Computed values

TiPd4 (space group I4/m), (001) surface, 3.8 Å film | PBEsol | work function φ: 4.76 eV
wolframite-type NiWO4 (010) surface, 5.6 Å thin film | HSE06 (remark: not the ground state) | net magnetic moment μ: 0.33 μB per atom
Rb2Cu2HfTe4 (space group C2/m) | PET-MAD-S 1.6 (machine-learned potential) | formation enthalpy: -0.86 eV atom⁻¹
hexagonal Ta6Ga5 (space group P6_3/mmc), V(Ta) (q = 0) defect (11-fold site), in the tantalum-rich limit, using a cell of 44 atoms | r2SCAN | defect formation energy: 2.46 eV
tetragonal BaZrO3 (space group I4/mcm), Pt(Zr) defect, 1 of 8 replaced | HSE06 (remark: doubtful) | calculated widest band gap in the vicinity of the Fermi level: 3.752 eV | calculated energy gap between occupied and unoccupied states: 3.752 eV; vs lab value: undoped BaZrO3 (perovskite, Pm-3m): band gap = 5.0 eV (powder, optical spectroscopy)
tetragonal Fe8Si (101) surface (space group I4/mmm), 9.3 Å thin film | rMS-RPBEl | work function φ: 3.98 eV
orthorhombic Nb2Co3Ir3 (space group Fmmm) | r2SCAN | N(E) within ~0.4 eV of EF: 0.645 states/eV per atom | mixing enthalpy with respect to Pm-3m NbIr3 and Pm-3m NbCo3: 9.928 meV per atom
orthorhombic RbAu2AsS4 (space group I222), P(As) defect, 1 of 4 replaced | PBEsol | calculated widest band gap in the vicinity of the Fermi level: 0.921 eV | calculated energy gap between occupied and unoccupied states: 0.921 eV
cubic IrPtSi (space group F-43m) | PET-OMAD-S (machine-learned potential) | longitudinal wave velocity of the polycrystalline aggregate: 4.804 km/s | vt (polycrystal): 2.369 km/s | Debye temperature from elastic constants: 323.0 K
PbRu2O6 (space group P-31m) | MACE-MPA-0 (machine-learned potential) | bulk modulus K: 68 GPa
wolframite-type ScTaO4 (space group P2/c), (110) surface, 7.3 Å film | HSE06 | nearest-neighbor distance averaged over all atoms: 1.879 Å | extent of the slab's atomic coordinates along the surface normal: 6.187 Å | min. internuclear distance: 1.841 Å
tetragonal RhPt2CuAl8 (space group P422), Ga(Al) defect, 1 of 16 replaced | MACE-MPA-0 (machine-learned potential) | ΔE_sub: 0.28 eV
orthorhombic ordered Cd0.75Hg0.25Se (space group Pmn2_1), S(Se) defect (site 1 of 3), 1 of 16 replaced | r2SCAN | lattice constant a: 8.670 Å | unit-cell edge length b: 7.509 Å | cell length c: 7.081 Å | average bond length at the dopant site (4 nearest neighbors): 2.566 Å | ΔV_atom/V_atom: -0.787 %
tetragonal CaZn2GaAl (space group I-4m2) | PET-OMat-S (machine-learned potential) (remark: without LO-TO splitting) | highest optical phonon frequency at Γ: 234 1/cm
rhombohedral Fe6Ga (0001) surface (space group R-3m), 5.7 Å thin film | PBEsol | net magnetic moment μ: 2.05 μB per atom
trigonal ordered Hf0.75Zr0.25S1.5Se0.5 (space group P3m1), V(S) (q = 0) defect (site 5 of 6), cell size N_atoms = 36 | r²SCAN+D3(BJ) | mean radial displacement of the defect's first coordination shell (positive outward): 0.306 Å | maximum change in position of a host atom: 0.326 Å
hexagonal BaMoO3 (space group P6_3/mmc), Sc(Mo) defect, 1 of 8 replaced | HSE06 (remark: doubtful: it includes the strain energy of another functional's geometry) | ΔE_sub: -4.77 eV
orthorhombic Y3AsP2O12 (space group C222) | PBEsol | formation enthalpy: -2.64 eV atom⁻¹
orthorhombic ordered Ga0.75Al0.25Sb (space group C222_1), Ge(Sb) defect (next to 4 Ga), 1 of 16 replaced | r2SCAN | lattice constant a: 12.23 Å | unit-cell edge length b: 12.23 Å | cell length c: 6.116 Å | average bond length at the dopant site (4 nearest neighbors): 2.462 Å | ΔV_atom/V_atom: -1.471 %
tetragonal Ti3Al (space group I4/mmm), B(i) (q = 0) defect, in the titanium-rich limit, using a cell of 36 atoms | OFR2 (remark: doubtful: it includes the strain energy of another functional's geometry) | defect formation energy: -0.18 eV
Nb6Mo (space group C2/m) | PET-OMAD-S (machine-learned potential) | volume per atom: 17.2 Å^3/atom
tetragonal La3Si2C2 (space group I4/mmm) | PBEsol | volume per atom: 20.7 Å^3/atom
tetragonal ScSbSe (110) surface (space group P4/nmm), 5.4 Å thin film | r2SCAN | nearest-neighbor distance averaged over all atoms: 2.709 Å | extent of the slab's atomic coordinates along the surface normal: 3.069 Å | min. internuclear distance: 2.637 Å
orthorhombic SrHf2N3 (space group Immm), V(Sr) (q = 0) defect, 30-atom cell, chemical potentials of the pure elements | PBEsol | defect formation energy: 1.97 eV